Task: estimate the r2SCAN+D3(BJ) result for H substituting for O (site 3 of 4) in SrBi2O4 [C2/m] (1 in 16).
Answer: cell length a 19.07 angstrom, lattice parameter b 4.395 angstrom, cell parameter along the c axis 5.913 angstrom, average distance from the impurity site to its closest neighbour 1.875 angstrom and change in cell volume per atom -1.555 %

Q: What does r²SCAN give for Na substituting for Ca (9-fold site) in Ca2MgAsSb [Cmc21] (1 in 12)?
A: The energy of substitution is 1.9 eV.

Task: estimate the vdW-DF3-opt1 result for S_Te in Pd3Te4 [Fd-3m] (12.5% S doping).
Answer: mean density of states in a window of roughly ±0.4 eV centred on EF 0.575 states/eV per atom

Q: What does r2SCAN+SOC give for the (010) surface of Ag5Cu4 [Fmm2] (11.8 Å film)?
A: The vacuum work function is 4.3 eV.

Q: What does BEEF-vdW give for N_As (q = 0) (site 1 of 2) in In4NAs2Sb [R3m] (32-atom host supercell, chemical potentials taken from the elemental phases) (remark: doubtful: it includes the strain energy of another functional's geometry)?
A: The ΔEf is 0.9 eV.

Task: estimate the GGA-PBEsol result for Pb_Mo (8-fold site) in Mo5Ge3C [P63/mcm] (1 in every 20 substituted).
Answer: energy of substitution 3.7 eV

Q: What does r²SCAN give for Co substituting for Ga in a sheet of InGaSTe (1 in 9) (remark: doubtful: the moment doesn't fit the electron count, so bands are partly filled on this k-mesh)?
A: The cell spin magnetic moment is 3 Bohr magnetons and the highest spin moment of any atom is 2.396 Bohr magnetons.

Task: estimate the PBEsol+U result for MgV2O4 [I41/amd].
Answer: mean density of states in a window of roughly ±0.4 eV centred on EF 0.408 states/eV per atom and highest spin moment of any atom 1.814 Bohr magnetons
When it is measured, the ordered moment is 0.7 μB (for V, neutron diffraction).